Simulation summary

1. Zr₂CTe (P6₃/mmc, #194): DFT-HSE06 volume per atom 17.9 Å3/atom
2. L12 Fe₃Ga (Pm3̄m, #221): PET-OMat-S (machine-learned potential) volume per atom 12.2 Å3/atom; vs lab value: volume = 12.45 Å³/atom (diffraction)
3. W₃Cr₅ (P4/mmm, #123): DFT-r2SCAN volume per atom 13.1 Å3/atom
4. SrPbF4 (R-3m): PBEsol+D3 volume per atom 16.4 Å3/atom
5. KNa2AuSe2 (Pnnm): DFT-PBEsol volume per atom 26.3 Å3/atom
6. Rb₂NaCaF₆ (Fm3̄m, #225), at p = 6 GPa: HSE12s volume per atom 15.5 Å3/atom
7. Ni₃Zn₃Si (R3̄m, #166): DFT-HSE06 volume per atom 12.8 Å3/atom
8. FeIn (P4/mmm, #123): AM05 volume per atom 15.6 Å3/atom